DFT (PBEsol) run on ordered BaZr0.5Ti0.5O3 (space group Fm-3m) finished: average volume per atom = 14 Å³ per atom
DFT (PBE) run on Cu3Pt (space group Pm-3m) finished: elastic stiffness constant C44 = 82.29 GPa, ν (Hill average) = 0.352, polycrystalline P-wave velocity = 4.426 km s⁻¹, transverse elastic wave velocity in the polycrystal = 2.115 km s⁻¹, elastic-constant Debye temperature T_D = 301.4 K
PET-OMat-S (machine-learned potential) run on Al3HgNi12 (space group P4/mmm) finished: bulk modulus = 176 GPa
DFT (PBEsol) run on NbO5Ta (space group Pm), under biaxial strain of +1.5% in the (001) plane finished: a = 3.898 Å, lattice constant b = 3.914 Å, lattice constant c = 6.737 Å, ρ_calc = 5.972 g/cc, mean distance to the closest neighbouring atom = 1.942 Å, shortest Nb nearest-neighbour distance = 1.870 Å
DFT (PBE) run on ordered LiTa0.5Nb0.5O3 (space group C2/m) (remark: doubtful: it includes the strain energy of another functional's geometry) finished: ΔE_f = -2.6 eV atom⁻¹
PBE+D3 run on rutile magnesium difluoride (space group P42/mnm), -3.6% (001) biaxial strain, out-of-plane dimension fixed finished: strain energy = 21.11 meV per atom, average in-plane stress (tensile positive) = -8.869 GPa
MACE-MPA-0 (machine-learned potential) run on As6GaIn5 (space group Cm) finished: lowest ω_opt(Γ) (< 0 if imaginary) = 40.95 1/cm
DFT (PBEsol) run on CeO6Th2 (space group Immm) finished: average volume per atom = 14 Å³ per atom
r²SCAN+D3(BJ) run on AsSbSeTe2 (space group R3m) finished: ΔE_f = -0.1 eV atom⁻¹
WC run on AgAu (space group R-3m) finished: ΔE_f = 0.0 eV atom⁻¹ [lab value: Ag0.5Au0.5 (alloy, Fm-3m): formation enthalpy -0.95 kcal/mol (solid solution)]
DFT (LDA) run on CoPd2Si6 (space group Immm) finished: DOS at E_F = 0.185 states/eV per atom
SevenNet-l3i5 (machine-learned potential) run on ordered Ta1.5Nb0.5O5 (space group Pm), +2% (001) biaxial strain, out-of-plane dimension fixed finished: strain energy = 12.30 meV per atom, average in-plane stress (tensile positive) = 6.395 GPa
hybrid DFT (HSE06) run on delafossite copper indium oxide finished: calculated E_g (direct) = 2.634 eV
DFT (r2SCAN) run on Heusler Ag2InLi finished: average volume per atom = 18 Å³ per atom [lab value: volume 17.72 Å³/atom (diffraction)]
rVV10 run on Hf3VS8 (space group P-3m1), -1% biaxial strain in the (0001) plane finished: maximum local spin moment = 1.049 μB, strain energy = 2.029 meV per atom, average in-plane stress (tensile positive) = -1.546 GPa
DFT (PBE) run on GeLiNi (space group Pnma) finished: maximum local spin moment = 0.000 μB
DFT (r2SCAN) run on Al4C5HfZr (space group R3m), under biaxial strain of -2% in the (0001) plane finished: calculated band-gap energy = 0.0 eV
DFT (PBE) run on ordered Ga0.5Al0.5N (space group P3m1), +1.5% (11-20) biaxial strain, out-of-plane dimension fixed finished: calculated E_g (direct) = 2.408 eV
PBE+D3(BJ) run on Cl4CuZn (space group P-4m2), under biaxial strain of -1.5% in the (001) plane finished: a = 3.585 Å, lattice constant c = 10.80 Å, ρ_calc = 3.240 g/cc, mean distance to the closest neighbouring atom = 2.261 Å, shortest Cu nearest-neighbour distance = 2.243 Å, maximum distance from Cu to its first-shell neighbors = 2.243 Å
DFT (LDA) run on Fe4LuP12 (space group Im-3) finished: average volume per atom = 13 Å³ per atom
PET-OMAD-S (machine-learned potential) run on Mo3N4Nb (space group C2/m) finished: lowest ω_opt(Γ) (< 0 if imaginary) = 123.0 1/cm
PET-OMat-S (machine-learned potential) run on Mo2ZrTiN4 (space group Pmm2) finished: ΔE_f = -1.0 eV atom⁻¹
DFT (PBEsol) run on CdMnTe2 (space group Pmn21) (remark: not the ground state) finished: average volume per atom = 32 Å³ per atom
r²SCAN+rVV10 run on MoSeTe (space group R3m) finished: lowest ω_opt(Γ) (< 0 if imaginary) = 139.5 1/cm
DFT (LDA) run on B2NP (space group R3m), under biaxial strain of -2% in the (0001) plane finished: calculated band-gap energy = 0.0 eV
DFT (PBEsol) run on CuGaRu (space group I4mm), using the RuCuAl cell parameters finished: mean distance to the closest neighbouring atom = 2.529 Å, average distance from the Ga site to its 8 nearest neighbors = 2.533 Å
DFT (r2SCAN) run on Ba4Bi3 (space group I-43d), under biaxial strain of -1.5% in the (111) plane finished: strain energy = 2.964 meV per atom, average in-plane stress (tensile positive) = -0.664 GPa
DFT (PBEsol) run on Ge3Si2Sn (space group Imm2) finished: bulk modulus = 70 GPa
HSE06@PBE run on ordered W0.75Mo0.25SSe (space group Pmm2), under biaxial strain of +1% in the (010) plane finished: calculated E_g (direct) = 1.406 eV
DFT (PBEsol) run on AuCr4InSe8 (space group F-43m) finished: ρ_calc = 6.387 g/cc, mean distance to the closest neighbouring atom = 2.510 Å, a = 10.62 Å, average distance from the Se site to its 4 nearest neighbors = 2.525 Å
BKS (force field) run on stishovite (silicon(IV) oxide), 9 GPa finished: average volume per atom = 7 Å³ per atom [lab value: SiO2 (P42/mnm) at ambient pressure: volume 7.75 Å³/atom (diffraction)]
rev-vdW-DF2 run on CaH2LuN (space group P-6m2) finished: average volume per atom = 20 Å³ per atom